First-principles data

r²SCANh predicts that spinel zinc gallium oxide (space group Fd-3m) has a V/N of 10.2 Å^3/atom.
DFT-HSE06 gives InGa2AlO6 (space group C2/c) a V/N of 11.0 Å^3/atom.
DFT-r2SCAN predicts that HgAuSeF (space group Pmma) has a V/N of 21.2 Å^3/atom.
r²SCAN+rVV10 gives Ca2Sn2AsP3 (space group C2) a V/N of 26.9 Å^3/atom.
DFT-r2SCAN predicts that Zr2SnO6 (space group P-31m) has a V/N of 12.3 Å^3/atom.
DFT-r2SCAN predicts that K2Te3O7 (space group P-1) has a V/N of 19.0 Å^3/atom.
DFT-r2SCAN predicts that NdAgZn2 (space group Pnma) has a V/N of 19.9 Å^3/atom.
DFT-r2SCAN predicts that ZrFeSi (space group Pnma) has a V/N of 15.4 Å^3/atom.
DFT-r2SCAN predicts that spinel magnesium scandium selenide (space group Fd-3m) has a V/N of 24.9 Å^3/atom.
DFT-r2SCAN gives Fe5Ge2 (space group C2/m) a V/N of 12.5 Å^3/atom.
r²SCAN+U predicts that CaNi(CO3)2 (space group R-3) has a V/N of 10.5 Å^3/atom.
DFT-r2SCAN predicts that Sr2Au15Sn2 (space group R-3m) has a V/N of 20.6 Å^3/atom.
r²SCANh predicts that Cs2NiCl5 (space group P4/mmm) has a V/N of 32.5 Å^3/atom.
DFT-r2SCAN gives Hf3TiO8 (space group I-42m) a V/N of 10.9 Å^3/atom.
DFT-HSE06 predicts that zinc-blende calcium monotelluride has a V/N of 44.7 Å^3/atom. As measured, CaTe (Fm-3m) has a volume of 31.93 Å³/atom (diffraction).
DFT-r2SCAN predicts that Ho3OsO7 (space group C222_1) has a V/N of 12.8 Å^3/atom.
DFT-HSE06 predicts that Ca3Ga2Hf2SiO12 (space group I41/acd) has a V/N of 12.4 Å^3/atom.
DFT-r2SCAN gives ZrMnSi2 (space group Immm) a V/N of 14.8 Å^3/atom. Experiment gives it a volume of 14.72 Å³/atom (diffraction).
r²SCAN+rVV10 predicts that Ta13W3 (space group Amm2) has a V/N of 17.4 Å^3/atom.
rev-vdW-DF2 gives silicon(IV) sulfide (space group P2_1/c) a V/N of 22.8 Å^3/atom. In experiments on SiS2 (I-42d), the volume is 21.34 Å³/atom (diffraction).
DFT-r2SCAN predicts that Sr4Nb2O9 (space group P-3c1) has a V/N of 15.2 Å^3/atom.
r²SCAN+rVV10 predicts that La3AlSi2 (space group Cmcm) has a V/N of 26.8 Å^3/atom.
DFT-r2SCAN gives Fe2NiB (space group Pnma) a V/N of 9.8 Å^3/atom.
DFT-HSE06 predicts that Li3PaO4 (space group I4/mmm) has a V/N of 10.6 Å^3/atom.
DFT-r2SCAN gives Ag2Au9In (space group C2/m) a V/N of 17.8 Å^3/atom.
DFT-r2SCAN predicts that Ni4InSb (space group Cmcm) has a V/N of 14.0 Å^3/atom.
DFT-r2SCAN predicts that MnZr4(PO4)6 (space group R-3) has a V/N of 14.2 Å^3/atom.
r²SCAN+U gives Rb2Tl2V2O7 (space group P-3m1) a V/N of 18.8 Å^3/atom.
DFT-r2SCAN predicts that Be2PN3 (space group Cmc21) has a V/N of 7.8 Å^3/atom.
DFT-r2SCAN gives Pd3Zn (space group I4/mmm) a V/N of 14.5 Å^3/atom.
DFT-r2SCAN gives ScTiSn (space group P4/nmm) a V/N of 21.6 Å^3/atom.
r²SCAN+rVV10 gives BaBi2O4 (space group C2/m) a V/N of 18.9 Å^3/atom.